Computed values

Formula  Space group  Case  lab value  Method  Result
C17H22B10  P-1  -  -  r2SCAN+D3(BJ)  theoretical band gap 2.10 eV
WV2O6  C2  FM ordering  -  DFT (PBEsol)  theoretical band gap 0.00 eV
ScNiCuAl  P-3m1  -  -  r2SCAN meta-GGA  near-Fermi-level density of states (DOS, window half-width ≈ 0.2 eV) 0.568 states/eV per atom
C3H5N9  P-1  ε_biax = -3% in the (001) plane  -  r2SCAN+D3(BJ)-ATM  reciprocal of the direction-averaged inverse hole effective mass 5.272 m_0; energy difference ΔE with respect to the unstrained lattice 2.894 meV per atom; mean biaxial stress (tension positive) -1.702 GPa
TaNbGaC  Pm  -  -  r2SCAN meta-GGA  cell length a 5.377 Å; b-axis lattice constant 3.102 Å; c lattice constant 7.087 Å; mass density 10.33 g/cc; average nearest-neighbor distance ⟨dNN⟩ 2.334 Å; β (conventional cell) 104.6 °
tellurium  Pm-3m  pressure: 1.5 GPa  Te (P3121) at ambient pressure: volume 33.99 Å³/atom (diffraction)  HSE06 hybrid DFT  volume 30.7 Å^3/atom
TiRu5CoAl5  I-4m2  -  -  OFR2  theoretical band gap 0.00 eV
La3RhCd3Sn2  P-62m  same cell size and shape as La3RhIn3Sn2  -  r2SCAN meta-GGA  theoretical band gap 0.00 eV